Calculated properties

Pt [Fm-3m, No. 225], (100) surface, non-reconstructed by DFT-PBEsol (remark: not checked against measurements) → work function 5.81 eV [observed: work function = 5.9 eV ((100) face)]
Ni [Fm-3m, No. 225], Br_i center, ferromagnetic, another low-energy site, Br coordinated by 7 Ni, 1.52 Å from the nearest ideal Ni lattice site by RPBE → Bader charge of Br -0.35 e, Bader volume of Br 14.2 Å³, magnetic moment of Br 0.05 μB, change in total magnetic moment from the perfect crystal -2.9 μB